Simulation summary

DFT-HSE06 predicts that La4Y2O9 (space group C2/m) has a calculated minimum direct band gap of 5.19 eV.

DFT-HSE06 gives gallium(III) sulfide (Ga2S3) (space group R-3m) a calculated minimum direct band gap of 1.36 eV. In experiments on Ga2S3 (Cc), the band gap is 2.8 eV.

DFT-r2SCAN predicts that hafnon (hafnium silicate) has a calculated minimum direct band gap of 6.36 eV.

DFT-HSE06 predicts that Cs2HfO3 (space group Cmcm) has a calculated minimum direct band gap of 5.45 eV.

HSE06+D3 gives zinc chloride (ZnCl2) (space group P-3m1) a calculated minimum direct band gap of 5.99 eV and a theoretical density of 3.64 g/cm^3. Experiment gives ZnCl2 (phase not stated) a density of 2.907 g/cm³ (298 K).

DFT-HSE06 gives LiGa2PN4 (space group I-4) a calculated minimum direct band gap of 4.86 eV, a calculated electronic band gap Eg with SOC included of 4.26 eV, a theoretical density of 4.79 g/cm^3 and an energy relative to competing phases of 63 meV atom⁻¹.

DFT-HSE06 gives Cd2ZnO3 (space group Imm2) a calculated minimum direct band gap of 1.27 eV, a theoretical density of 6.37 g/cm^3 and an energy relative to competing phases of 40 meV atom⁻¹.

DFT-HSE06 predicts that CuMgBeInTe4 (space group Pc) has a calculated minimum direct band gap of 1.91 eV and a calculated electronic band gap Eg with SOC included of 1.61 eV.

DFT-HSE06 predicts that strontium monosilicide (SrSi) (space group P2_12_12_1) has a calculated minimum direct band gap of 0.91 eV and a calculated electronic band gap Eg with SOC included of 0.73 eV.

DFT-HSE06 gives Bi4(TeO3)4ICl3 (space group P1) a calculated minimum direct band gap of 4.04 eV, a calculated electronic band gap Eg with SOC included of 3.34 eV, a theoretical density of 5.84 g/cm^3 and an energy relative to competing phases of 11 meV atom⁻¹.

DFT-HSE06 predicts that pyrochlore calcium pyroniobate has a calculated minimum direct band gap of 2.93 eV and a calculated electronic band gap Eg with SOC included of 2.92 eV. When Ca2Nb2O7 (phase not stated) is measured, the band gap is 4.3 eV (powder).

DFT-HSE06 predicts that Rb7CaSbTe3 (space group Immm) has a calculated minimum direct band gap of 1.41 eV and a calculated electronic band gap Eg with SOC included of 1.33 eV.

DFT-HSE06 predicts that ZnTaNbO6 (space group Pbcn) has a calculated minimum direct band gap of 4.47 eV.

DFT-HSE06 predicts that SrSb(HTeO6)(OH)F (space group P2_1/c) has a calculated minimum direct band gap of 4.35 eV.

DFT-HSE06 predicts that BaNb2O4 (space group Pbcm) has a calculated minimum direct band gap of 1.52 eV.

DFT-HSE06 predicts that CaNb3O6 (space group Immm) has a calculated minimum direct band gap of 0.49 eV.

DFT-HSE06 gives Sr3Cl2F4 (space group I4/mmm) a calculated minimum direct band gap of 7.55 eV.

DFT-HSE06 predicts that In2Se5 (space group C2/m) has a calculated minimum direct band gap of 1.77 eV.

DFT-r2SCAN predicts that AgAu2Sc2InO6 (space group C2/m) has a calculated minimum direct band gap of 2.34 eV.

DFT-r2SCAN predicts that ScSbO3 (space group R3m) has a calculated minimum direct band gap of 4.01 eV.

r2SCANh predicts that Lu2Cr3O12 (space group Fddd) has a calculated minimum direct band gap of 3.09 eV, a theoretical density of 5.13 g/cm^3 and an energy relative to competing phases of -17 meV atom⁻¹.

DFT-HSE06 gives Mg11As4Se5 (space group C2/m) a calculated minimum direct band gap of 2.24 eV and a calculated electronic band gap Eg with SOC included of 2.21 eV.

DFT-HSE06 gives LiSrAs (space group P-6m2) a calculated minimum direct band gap of 1.57 eV and a calculated electronic band gap Eg with SOC included of 1.16 eV.

DFT-HSE06 gives AgCrSe2 (space group R3m) a calculated minimum direct band gap of 1.92 eV and a calculated electronic band gap Eg with SOC included of 1.10 eV. As measured, it has a band gap of 0.5 eV (ordered layered phase, single crystal, optical conductivity from reflectivity). As measured, AgCrSe2 (R3m) has a smallest direct gap of 0.84 eV (film, 100 nm, optical absorption edge).